Calculated properties

In experiments on RbI (Fm-3m), the longitudinal speed of sound is 2.245 km/s (298 K), the transverse speed of sound is 1.16 km/s (B1, polycrystal) and the Debye temperature is 106 K (NaCl type, calorimetric). rock-salt RbI (space group Fm-3m) was studied in BEEF-vdW, where its v_L equals 2.27 km s⁻¹, its S-wave velocity V_S equals 1.27 km s⁻¹ and its Debye temperature equals 107 K.
Experimentally, Ge (Fd-3m) has a longitudinal speed of sound of 5.5 km/s (single crystal). diamond-cubic Ge (space group Fd-3m) was studied in r2SCAN meta-GGA, where its v_L equals 5.26 km s⁻¹.
When EuIr2Si2 (I4/mmm) is measured, the Debye temperature is 270 K (single crystal, calorimetric, low-temperature specific heat). Within vdW-DF3-opt2, EuIr2Si2 (space group I4/mmm) is found to have a v_L of 4.95 km s⁻¹, a S-wave velocity V_S of 2.94 km s⁻¹ and a Debye temperature of 376 K.
Experiment gives K4Si23 (Pm-3n) a Debye temperature of 577 K (type-I clathrate). Within optB86b-vdW, K4Si23 clathrate is found to have a v_L of 7.68 km s⁻¹, a S-wave velocity V_S of 4.60 km s⁻¹ and a Debye temperature of 556 K.
In the lab, CuInSe2 (I-42d) shows a longitudinal speed of sound of 4.143 km/s (polycrystal, 295 K, ultrasonic pulse-echo), a transverse speed of sound of 2.1 km/s (diamond-like, literature experiment) and a Debye temperature of 222 K. Within optB86b-vdW, chalcopyrite copper indium selenide is found to have a v_L of 3.89 km s⁻¹, a S-wave velocity V_S of 1.90 km s⁻¹ and a Debye temperature of 215 K.
Experimentally, Lu (P63/mmc) has a longitudinal speed of sound of 2.765 km/s (293 K), a transverse speed of sound of 1.574 km/s (293 K) and a Debye temperature of 166 K (approximate value). Lu (space group P63/mmc) was studied in revPBE+D3, where its v_L equals 3.04 km s⁻¹, its S-wave velocity V_S equals 1.85 km s⁻¹ and its Debye temperature equals 201 K.
Experimentally, ZnGeAs2 (I-42d) has a transverse speed of sound of 2.73 km/s and a Debye temperature of 263 K (from elastic constants). chalcopyrite zinc germanium diarsenide (space group I-42d) was studied in vdW-DF2, where its v_L equals 4.31 km s⁻¹, its S-wave velocity V_S equals 2.56 km s⁻¹ and its Debye temperature equals 284 K.
In the lab, CrSb2 (Pnnm) shows a Debye temperature of 290 K (marcasite/loellingite type, 90 K, calorimetric, maximum of the temperature-dependent Debye temperature). marcasite-type chromium diantimonide was studied in vdW-DF-cx, where its v_L equals 4.43 km s⁻¹, its S-wave velocity V_S equals 2.60 km s⁻¹ and its Debye temperature equals 302 K.
In experiments on Tl2Ba2CaCu2O8 (I4/mmm), the Debye temperature is 254 K. tetragonal Tl2212 (space group I4/mmm) was studied in r2SCAN+D3, where its v_L equals 4.73 km s⁻¹, its S-wave velocity V_S equals 2.63 km s⁻¹ and its Debye temperature equals 356 K.
In experiments on NbO2 (I41/a), the longitudinal speed of sound is 7.877 km/s (tetragonal, 298 K, Hill average from single-crystal constants, ultrasonic pulse), the transverse speed of sound is 4.041 km/s (tetragonal, 296 K, Hill average from single-crystal constants, ultrasonic pulse) and the Debye temperature is 596 K (low-temperature phase (distorted rutile), from elastic constants). α-niobium(IV) oxide was studied in LAK, where its v_L equals 7.68 km s⁻¹, its S-wave velocity V_S equals 3.96 km s⁻¹ and its Debye temperature equals 573 K.
In experiments on SnS (Pnma), the longitudinal speed of sound is 3715 m/s (ultrasonic pulse echo), the transverse speed of sound is 1701 m/s (ultrasonic pulse echo) and the Debye temperature is 198 K (from elastic constants, ultrasonic pulse echo). alpha-SnS (space group Pnma) was studied in PBE+D3, where its v_L equals 3.62 km s⁻¹, its S-wave velocity V_S equals 2.14 km s⁻¹ and its Debye temperature equals 241 K.
In the lab, Ni2SnZr (Fm-3m) shows a Debye temperature of 318 K (calorimetric, low-temperature specific heat). cubic Ni2SnZr (space group Fm-3m) was studied in rVV10, where its v_L equals 4.92 km s⁻¹, its S-wave velocity V_S equals 2.32 km s⁻¹ and its Debye temperature equals 304 K.
When Pb2Pd (I4/mcm) is measured, the Debye temperature is 152 K (calorimetric, low-temperature specific heat). tetragonal Pb2Pd (space group I4/mcm) was studied in LAK, where its v_L equals 2.45 km s⁻¹, its S-wave velocity V_S equals 1.04 km s⁻¹ and its Debye temperature equals 116 K.
In experiments on CdS (P63mc), the longitudinal speed of sound is 4.5 km/s (single crystal, 300 K, piezoelectrically active mode), the transverse speed of sound is 1.8 km/s (300 K) and the Debye temperature is 216 K (calorimetric, low-temperature limit, T = 0; Mn impurity present). Within r2SCAN+rVV10, zinc-blende CdS (space group F-43m) is found to have a v_L of 4.20 km s⁻¹, a S-wave velocity V_S of 1.83 km s⁻¹ and a Debye temperature of 207 K.
When AgCl (Fm-3m) is measured, the longitudinal speed of sound is 3.132 km/s (rock salt, 293 K, Hill average of single-crystal constants, ultrasonic pulse), the transverse speed of sound is 1.206 km/s (rock salt, 300 K, Hill average of single-crystal constants, ultrasonic pulse) and the Debye temperature is 183 K (298 K, calorimetric, room temperature fit). rock-salt silver(I) chloride was studied in LAK, where its v_L equals 3.35 km s⁻¹, its S-wave velocity V_S equals 1.32 km s⁻¹ and its Debye temperature equals 156 K.
Experimentally, Au (Fm-3m) has a longitudinal speed of sound of 3240 m/s (293 K, hard drawn), a transverse speed of sound of 1200 m/s (293 K, hard-drawn) and a Debye temperature of 170 K (fcc). Within vdW-DF2, fcc gold is found to have a v_L of 2.43 km s⁻¹, a S-wave velocity V_S of 0.573 km s⁻¹ and a Debye temperature of 71.0 K.